Simulation summary

- Cl6Cu2Sn (R3, #146), +3% isotropic strain within the (0001) plane: HSE06+D3(BJ) atomic volume 23.5 Å³/atom
- AlAuNb (I4mm, #107): LDA atomic volume 16.0 Å³/atom
- tiemannite (mercury(II) selenide), -1% isotropic strain within the (110) plane: r2SCAN atomic volume 29.3 Å³/atom [expt.: unstrained HgSe (F-43m): volume 27.98 Å³/atom (diffraction)]
- MoSiGe (P3212), +0.75% biaxial strain in the (0001) plane: r2SCAN atomic volume 14.3 Å³/atom
- Ca4F4SSe (C2/m, #12): SevenNet-0 (machine-learned potential) atomic volume 18.4 Å³/atom
- Hf2SSe5Sn (P3m1, #156): HSE06+D3(BJ) atomic volume 23.4 Å³/atom
- AlLaSe2 (P21, #4): PBE0 atomic volume 24.8 Å³/atom
- AgAu2In2 (P-3m1, #164): PBEsol atomic volume 20.6 Å³/atom
- BaSr2Tl3S3Cl3 (Cm), -2% biaxial strain in the (001) plane: PBEsol atomic volume 30.3 Å³/atom
- AsClSr2 (R-3m, #166): optB88-vdW atomic volume 30.9 Å³/atom
- Au3RbSi (R3m, #160): r²SCAN+SOC atomic volume 23.2 Å³/atom
- Al3PdTi2 (R-3m, #166): r2SCAN atomic volume 15.8 Å³/atom